With SevenNet-l3i5 (machine-learned potential), we obtain for Nb3TaNa4N8 (P-4, tetragonal) an average volume per atom of 16 Å3/atom.

With PET-MAD-S 1.6 (machine-learned potential), we obtain for HfAl2F8 (C2/m) an average volume per atom of 13 Å3/atom.

With PBEsol, we obtain for Al4NiCoRu2 (I-4m2, tetragonal) an average volume per atom of 12 Å3/atom.

Calculations on rutile SnO2 (P42/mnm, tetragonal) ((100) biaxial strain, ε = -3%) with r2SCAN yield an average volume per atom of 12 Å3/atom. Experiment gives unstrained SnO2 (P42/mnm) a volume of 11.92 Å³/atom (diffraction).

With PBEsol, we obtain for BaSr2S3 (Immm) an average volume per atom of 28 Å3/atom.

Calculations on Cr3Fe (P63/mmc) with HSE06 (remark: doubtful: it relaxed to a cell whose proportions differ from the given one's by over 8%) yield an average volume per atom of 11 Å3/atom.

With PET-OMAD-S (machine-learned potential), we obtain for MoV2O8 (Cmm2, orthorhombic) ((010) biaxial strain, ε = -1%) an average volume per atom of 13 Å3/atom. In experiments on unstrained MoV2O8 (Cmm2), the volume is 13.18 Å³/atom (diffraction).

With PBEsol, we obtain for Ga2Na2SeTe3 (Fmm2, orthorhombic) ((010) biaxial strain, ε = +1.2%) an average volume per atom of 27 Å3/atom.